Ba$_{3}$SeSi (Pm$\bar{3}$m); SevenNet-0 (machine-learned potential); shear modulus (VRH average): 10.90 GPa; isotropic Young's modulus in the Voigt–Reuss–Hill (VRH) scheme: 26.99 GPa; elastic constant C$_{11}$: 54.27 GPa; elastic constant C$_{12}$: -1.33 GPa; elastic constant C$_{44}$: 5.12 GPa; ν (Hill average): 0.238
BaZnOSe (Pm), +3% biaxial strain in the (001) plane; HSE03; theoretical band gap: 1.89 eV
SnGe4SeTe4 (Cm), -3% biaxial strain in the (100) plane; rVV10; theoretical min. direct gap: 0.652 eV
Cu-Pt compound CuPt (P4/mmm), under 1.5 GPa; vdW-DF2 (remark: doubtful); DOS near E$_{F}$ (about ±0.2 eV): 0.824 states/eV per atom
TaNbAl10 (P312), +2.25% biaxial strain in the (0001) plane; rev-vdW-DF2; elastic strain energy: 6.683 meV atom⁻¹; mean in-plane stress (negative in compression): 2.908 GPa
Sn$_{5}$ZnO$_{6}$ (tin zinc oxide) (Pmm2), +1% [010] uniaxial strain; HSE06@PBE; theoretical band gap: 0.59 eV
Sc$_{3}$SnB (scandium tin boride) (Pm$\bar{3}$m), under 6 GPa; MS2; volume: 18.9 Å3/atom; vs experimental value: Sc3SnB (Pm-3m) at ambient pressure: volume = 19.10 Å³/atom (diffraction)
Ru-Ti compound RuTi (Pm$\bar{3}$m), lattice parameters set to RuAl values; r²SCAN; elastic constant C$_{44}$: 121.3 GPa; ν (Hill average): 0.302; longitudinal acoustic velocity (polycrystalline average): 7.493 km/s; polycrystalline shear wave velocity: 3.987 km/s; elastic-constant Debye temperature T$_{D}$: 560.4 K